Computed values

## Al3NAs2 in I-4m2, +4.5% equibiaxial strain in (001), other strain components zero
GW (G₀W₀@r2SCAN) results
calculated direct band gap: 1.343 eV

## SnCdPb2Te4 in R-3m
PBE0 results
calculated direct band gap: 1.451 eV

## B2NP in Pmn21
HSE06 hybrid DFT results
calculated direct band gap: 1.618 eV

## InAl3N3P in Pm
sX-LDA results
calculated direct band gap: 0.179 eV

## Li4Na2AsSb in Pmm2
HSE06 hybrid DFT results
calculated direct band gap: 1.174 eV

## low cristobalite (silica)
DFT-LDA results
calculated direct band gap: 5.850 eV
lab value: SiO2 (P42/mnm): optical gap = 8.75 eV (single crystal, 290 K, optical absorption threshold)

## chalcopyrite cadmium tin phosphide in I-42d, [110], [001] shear strain component = +3%
HISS results
calculated direct band gap: 1.588 eV
E_strained − E_unstrained: 3.437 meV per atom
shear component of the stress tensor: 1.466 GPa
lab value: unstrained CdSnP2 (chalcopyrite, I-42d): band gap = 1.17 eV (298 K, direct)

## PtSr2O4 in Cmmm, fixed Ca2PtO4 cell
DFT (PBEsol) results
calculated direct band gap: 1.047 eV